{"formula": "hexagonal gallium(III) nitride", "experiment": "volume = 11.52 Å³/atom (diffraction)", "xc": "HSEsol", "average volume per atom [Å3/atom]": 11}
{"formula": "Zn₂MoO₄(SeO₃)", "sg": "P2₁, No. 4", "case": "using the r²SCAN-relaxed structure", "xc": "CAM-B3LYP", "theoretical Eg (direct) [eV]": 8.45}
{"formula": "TaMn₂ Laves phase", "experiment": "formation enthalpy = -43 kJ/mol (give or take 0.026, by direct synthesis calorimetry)", "xc": "r²SCAN+D3", "E_f [eV per atom]": -0.1}
{"formula": "D8m pentavanadium trisilicide", "xc": "vdW-DF3-opt2", "local spin moment on V [μB]": 0.00}
{"formula": "VOCl", "sg": "Pmmn", "experiment": "ordered moment = 1.48 μB (orthorhombic, for V, 4 K)", "xc": "revPBE+D3", "local spin moment on V [μB]": 1.45}
{"formula": "BeAlSiO₄(OH)", "sg": "P2₁/c, No. 14", "experiment": "volume = 8.67 Å³/atom (diffraction)", "xc": "r²SCAN+rVV10", "average volume per atom [Å3/atom]": 9}
{"formula": "CuH", "sg": "P63mc", "experiment": "bulk modulus = 72 GPa (wurtzite, powder, equation of state from earlier experiment)", "xc": "r²SCANh", "bulk modulus B [GPa]": 115}
{"formula": "dithallium telluride (Tl₂Te)", "sg": "C2/c, No. 15", "experiment": "volume = 32.68 Å³/atom (293 K, diffraction)", "xc": "r²SCAN+D4", "average volume per atom [Å3/atom]": 34}
{"formula": "NaAlGe", "sg": "P4/nmm, No. 129", "experiment": "a = 4.164, c = 7.427 Å (diffraction)", "xc": "HSE06+D3", "unit-cell parameter a [angstrom]": 4.087, "c-axis lattice parameter [angstrom]": 7.158}
{"formula": "chromium(II) orthosilicate (Cr₂SiO₄)", "sg": "Fddd, No. 70", "experiment": "volume = 10.89 Å³/atom (diffraction)", "xc": "HSEsol", "average volume per atom [Å3/atom]": 11}
{"formula": "FeAl2O4", "sg": "Fd-3m", "experiment": "a = 8.119 Å (spinel)", "xc": "r²SCAN+D4", "unit-cell parameter a [angstrom]": 8.114}
{"formula": "CsSbS₂", "sg": "P2₁/c, No. 14", "experiment": "volume = 32.64 Å³/atom (diffraction)", "xc": "r2SCAN", "average volume per atom [Å3/atom]": 34}